Calculated properties

* MnFe2Co3 [No. 12]: MEAM (force field) (remark: without LO-TO splitting) top zone-centre optical mode 303 cm-1
* Cu2CdSnS4 [No. 25], on the lattice of Cu2CdSnSe4: HSE06 calculated Eg 0.31 eV; vs observed: unstrained Cu2CdSnS4 (tetragonal, I-42m): band gap 1.39 eV
* C24H20ClNO2Se2 [No. 2]: r2SCAN+D3(BJ) volume 10.8 A^3/atom
* ordered Cs2AuAs0.5Sb0.5 [No. 38]: GGA-PBEsol volume 37.8 A^3/atom
* Sc4TiCd5 [No. 123], +1% biaxial strain in the (110) plane, other dimensions held: HISS calculated Eg 0.00 eV
* CuAlW2O8 [No. 164]: rSCAN calculated Eg 2.15 eV
* ordered Nb0.75Ta0.25Mo [No. 123]: r²SCAN stiffness matrix element C33 393.1 GPa, stiffness matrix element C44 52.98 GPa, ν_VRH 0.348, longitudinal sound velocity vl (polycrystalline) 5.619 km s⁻¹, shear sound speed (polycrystalline) 2.715 km s⁻¹, θD from the mean sound velocity 355.6 K
* Rb2Cd2PBi [No. 99]: r²SCAN (remark: doubtful: the gap is so narrow that the bands may be inverted) hole effective mass mh* harmonically averaged over directions 0.331 m0
* La2S2HF [No. 40]: GGA-PBEsol hole effective mass mh* harmonically averaged over directions 0.971 m0, G_VRH 50.66 GPa, E_Hill 128.1 GPa, highest Γ-point phonon frequency of the simulation cell 1102 cm-1, energy relative to the ordered P-6m2 structure 1.937 meV/atom, ν_VRH 0.264
* SnTiPt2Se8 [P2/m]: rVV10 (remark: without LO-TO splitting) top zone-centre optical mode 220 cm-1
* Cd2AuZn3 [No. 166], -1% biaxial strain in the (0001) plane: r²SCAN strain component in the direction normal to (0001) 0.950 %
* ordered In0.5Ga0.5BAs2 [No. 1]: GGA-PBEsol formation enthalpy 0.12 eV atom⁻¹
* Cr2TaMoC4 [Pmm2], Pmm2 order with 44% unlike pairs: PET-OMat-S (machine-learned potential) volume 9.6 A^3/atom
* ordered Mg0.25Hg0.25Zn0.5Te [No. 38]: r²SCAN volume 31.5 A^3/atom
* KSrSb [No. 194]: MACE-MPA-0 (machine-learned potential) (remark: without LO-TO splitting) top zone-centre optical mode 145 cm-1
* ordered Hf1.5Ti1.5Ir [No. 155]: HISS volume 17.4 A^3/atom
* BaRuO3 [No. 186], -1.5% biaxial strain in the (10-10) plane: PET-MAD-S 1.6 (machine-learned potential) volume 14.3 A^3/atom; vs observed: unstrained BaRuO3 (R-3m): volume 13.78 Å³/atom (diffraction)
* Cd3STe2 [P1]: GGA-PBEsol crystal density 6.356 g cm⁻³, avg. NN distance rNN 2.643 angstrom, lattice parameter along the a axis 4.375 angstrom, b 7.486 angstrom, lattice constant c 10.85 angstrom
* Ni2Cu3 [No. 71]: EAM (force field) (remark: without LO-TO splitting) top zone-centre optical mode 285 cm-1
* C10H6Br2AuI4N2 [No. 2]: rev-vdW-DF2 (remark: doubtful: it includes the strain energy of another functional's geometry) formation enthalpy 0.02 eV atom⁻¹
* Co2CrGaO6 [No. 146]: GGA-PBEsol median optical excitation energy 1.323 eV
* HfV3O8 [No. 12]: PET-OMat-S (machine-learned potential) lowest zone-centre optic mode frequency (negative when imaginary) 21.83 cm-1
* Ni6PtGe4 [P3m1], +3% shear strain between [11-20] and [0001]: GGA-PBEsol density of states N(E) averaged over approximately EF ± 0.4 eV 0.580 states/eV per atom, strain energy 0.938 meV/atom, τ_shear 0.863 GPa
* Ni2Pd2Cu [No. 63]: r²SCAN net spin moment 0.41 μB per atom